Computed values

Ni₁₂AlAgCu₂ (P1̄, No. 2), (010) in-plane biaxial strain of +3% / HSE12 / net moment 0.7 μB/atom
InBiSe2 (C2/c), on the lattice of InBiS2 / r²SCAN / density of states within about 0.2 eV of the Fermi level 0.166 states/eV per atom
Ta2SnTe6 (C2/m) / r2SCAN+rVV10 / volume 29 Å³/atom
Na₂Ta₂Se₃S (P3m1, No. 156), (0001) in-plane biaxial strain of -2% / r²SCAN (remark: doubtful) / hole mass (harmonic mean over directions) 0.499 m_e
Y4Pt4GaSn (P4/mbm) / GGA-PBEsol / density of states within about 0.4 eV of the Fermi level 0.565 states/eV per atom / energy relative to the P4/m order -1.030 meV/atom
UCo5Si3 (P4/mmm) / rev-vdW-DF2 / computed band gap 0.0 eV
In₂Ga₂SeTe₃ (R3m, No. 160), (0001) in-plane biaxial strain of -2.4% / GGA-PBEsol (remark: doubtful) / density of states within about 0.2 eV of the Fermi level 0.370 states/eV per atom / energy relative to the unstrained cell 6.773 meV/atom
Cd₆Ni (R3̄, No. 148) / HSE12s / computed band gap 0.0 eV
Nb₂Ag (I4/mmm, No. 139) / GGA-PBEsol / volume 17 Å³/atom
HgTe (P63/mmc) / WC / energy of formation 0.0 eV/atom; vs measured: HgTe (F-43m): formation enthalpy -33.9 kJ/mol (298 K)
CuTaNbSb₃ (I2₁2₁2₁, No. 24) / r²SCAN / volume 20 Å³/atom
TiTaNbCo (F4̄3m, No. 216) / GGA-PBEsol / energy of formation -0.1 eV/atom
TiWAs₂ (Pmc2₁, No. 26) / r²SCAN / energy of formation -0.5 eV/atom
CaB2S4 (I4/m) / TASK (remark: doubtful) / hole mass (harmonic mean over directions) 1.053 m_e
C₇H₅Sb (Pc, No. 7) / HSE06+D3 / volume 14 Å³/atom
Cd₆SnSiNF (F4̄3m, No. 216) / HISS / computed band gap 0.0 eV
C₁₄H₁₆N₂S₆ (P1̄, No. 2), P = 4 GPa / r2SCAN+D3(BJ) / mean electron mass 1.36 m_e
Fe₂Pd₈Pt (C2/m, No. 12) / r²SCAN / net moment 0.9 μB/atom
Fe₇Pt (I4/mmm, No. 139) / SevenNet-0 (machine-learned potential) / volume 12 Å³/atom
La₂C₂N₄O (C2/c, No. 15) / r²SCAN / lattice constant a 13.52 Å / lattice constant b 6.254 Å / lattice constant c 6.103 Å / density 4.973 g/cm³ / mean distance to the nearest neighbour 1.623 Å / β of the conventional cell 104.7 °; vs measured: a = 13.53, b = 6.25, c = 6.102 Å (single crystal, single-crystal X-ray diffraction, on the paper's own axes)
ScLiO₂ (P6₃/mmc, No. 194) / AM05 / computed band gap 3.8 eV
Fe₂BiSbO₈ (Immm, No. 71) / PBEsol+U / net moment 0.0 μB/atom
BaPbPCl (R3m, No. 160) / DFT-LDA / computed smallest direct gap 1.336 eV
PdNi₂Zn (P4/mmm, No. 123) / AM05 / density of states within about 0.2 eV of the Fermi level 1.071 states/eV per atom / mean Fermi velocity 2.688 10⁵ m/s / spin polarisation near the Fermi level -44.35 % / largest spin moment on one atom 0.497 μB